Simulation summary

With PBEsol, we obtain for HfTi₂N₃ (P3̄m1, trigonal) a volume of 10 Å³/atom.
Calculations on Al₂ZrO₅ (Cmcm, orthorhombic) with SevenNet-0 (machine-learned potential) yield a volume of 12 Å³/atom.
With LDA, we obtain for ordered Zn₀.₂₅Cd₀.₇₅Te₀.₅Se₀.₅ (Cmm2, orthorhombic) a volume of 28 Å³/atom.
With PET-OMAD-S (machine-learned potential), we obtain for ordered SnS₁.₅Te₀.₅ (Imm2, orthorhombic) a volume of 25 Å³/atom.
Calculations on Hf4Zr4SiCN6 (P2/m) with PBE yield a volume of 13 Å³/atom.
Calculations on C (Fd3̄m, cubic) with PET-OMat-S (machine-learned potential) yield a volume of 6 Å³/atom. Experiment gives C (Fd-3m) a volume of 5.67 Å³/atom (293 K, diffraction).
Calculations on Ga4AlAs5 (Cm) with PBE yield a volume of 24 Å³/atom.
Calculations on ordered Ta₀.₅Nb₀.₅As₂ (Cm, monoclinic) with PBEsol yield a volume of 18 Å³/atom.
Calculations on SnPb₃S₄ (Pm3̄m, cubic) with PBE yield a volume of 27 Å³/atom.
Calculations on 1T-HfSe2 (P-3m1) with LDA yield a volume of 23 Å³/atom.
Calculations on SrPbNb₂O₆ (Fm3̄m, cubic) with PBEsol yield a volume of 13 Å³/atom.
With PBEsol+D3(BJ), we obtain for ordered Al₀.₇₅Ga₀.₂₅P (P4̄3m, cubic) a volume of 20 Å³/atom.
Calculations on YIn₃As₂Br₆ (Fmmm, orthorhombic) with MACE-MPA-0 (machine-learned potential) yield a volume of 31 Å³/atom.
Calculations on GaB₃P₄ (P4̄3m, cubic) with WC yield a volume of 14 Å³/atom.
With PBE+D3(BJ), we obtain for VSnS₄ (P2/m, monoclinic) a volume of 20 Å³/atom.
With PET-MAD-S 1.6 (machine-learned potential), we obtain for TlVO₃ (Pbcm, orthorhombic) a volume of 17 Å³/atom.
Calculations on trirutile MgTa₂O₆ with PET-OMAD-S (machine-learned potential) yield a volume of 11 Å³/atom. Experiment gives it a volume of 11.38 Å³/atom (diffraction).
With PET-MAD-S 1.6 (machine-learned potential), we obtain for ordered In₀.₅Ga₀.₅Sn₂P (P6̄m2, hexagonal) a volume of 24 Å³/atom.
With PBEsol, we obtain for Mg2Cd2ZnHg3Te8 (Cm) a volume of 34 Å³/atom.
With PBEsol, we obtain for CsCNS (Pnma) a volume of 26 Å³/atom. Experiment gives it a volume of 26.31 Å³/atom (diffraction).
Calculations on zinc-blende CdS (F-43m) with MACE-MPA-0 (machine-learned potential) yield a volume of 26 Å³/atom. In the lab, it shows a volume of 24.81 Å³/atom (diffraction).
Calculations on CdSnSi2O7 (C2) with PBE yield a volume of 12 Å³/atom.
Calculations on MgIn₂ (C2/m, monoclinic) with PBEsol yield a volume of 24 Å³/atom.
Calculations on sinoite (Si₂N₂O) with PBE yield a volume of 12 Å³/atom. Experiment gives Si2N2O (Cmc21) a volume of 11.70 Å³/atom (diffraction).
Calculations on Cs₂CaZnBr₆ (Fm3̄m, cubic) with PBE yield a volume of 34 Å³/atom.
With PET-OMat-S (machine-learned potential), we obtain for GaAlAsSb (P3m1) a volume of 27 Å³/atom.
With PET-OMat-S (machine-learned potential), we obtain for cubic ZrC a volume of 13 Å³/atom. In experiments on ZrC (Fm-3m), the volume is 12.98 Å³/atom (298 K, diffraction).
With LDA, we obtain for Ga₂BAsSb₂ (Imm2, orthorhombic) a volume of 22 Å³/atom.
Calculations on ordered Mo₀.₅W₀.₅S₃ (P4cc, tetragonal) with rev-vdW-DF2 yield a volume of 24 Å³/atom.
Calculations on ordered BeBr₀.₅Cl₁.₅ (Cm, monoclinic) with r2SCAN+D3(BJ) yield a volume of 23 Å³/atom.
With PBEsol, we obtain for monoclinic AlGaO3 (C2/m) a volume of 10 Å³/atom.
With AM05, we obtain for La₂YScO₆ (R3, rhombohedral) a volume of 14 Å³/atom.